Simulation summary

Sc4Pd3In [R-3m, rhombohedral] by r2SCAN => lattice constant a 4.761 Å, length of lattice vector c 23.30 Å
Ca3ZnAl3Sn2 [P31m, trigonal], V_Al⁰ center, 27-atom cell, μ_i = μ_i(pure element) by PBEsol => formation energy 1.03 eV
Zn2VO4 [Imma, orthorhombic], In_Zn center (6-fold site), 1 in every 8 substituted by r2SCAN => net spin magnetization integrated over the cell 5 μB, maximum spin magnetic moment on a single atom 1.067 μB
2H-cadmium diiodide [P-3m1, trigonal], two-dimensional structure, layer count 3 by PBE0@PBE => calculated smallest valence-to-conduction band gap at the same k-point 4.169 eV [observed: CdI2 (P63mc): smallest direct gap = 3.8 eV (at an unstated temperature, by optical reflectivity, on a single crystal)]